crystal  space group  experiment  functional  remark  result
ScTa5  Cmmm  -  HSE06  -  bulk modulus 161 GPa
Ti2Nb2VN5  P3m1  -  MS-PBEl  -  V/N 10.0 Å³ per atom
MgPtCu2  P4/mmm, tetragonal  -  LDA  -  density of states within about 0.4 eV of the Fermi energy 0.223 states/eV per atom
ZrZn5  Cmmm, orthorhombic  -  r2SCAN  -  V/N 15.6 Å³ per atom
CeAu2Al  Fm-3m, cubic  -  TASK  -  density of states within about 0.2 eV of the Fermi energy 0.837 states/eV per atom; spin polarization P close to the Fermi level 49.86 %; maximum local spin moment 0.707 Bohr magnetons
YNiGe  P63/mmc  -  LDA  doubtful: it includes the strain energy of another functional's geometry  enthalpy of formation -0.83 eV/atom
BaS3  Aea2, orthorhombic  BaS3 (P21212): volume = 24.16 Å³/atom (diffraction)  PBEsol  -  V/N 27.2 Å³ per atom
BaSrAuAs  F-43m, cubic  -  MS2  -  theoretical E_gap 0.61 eV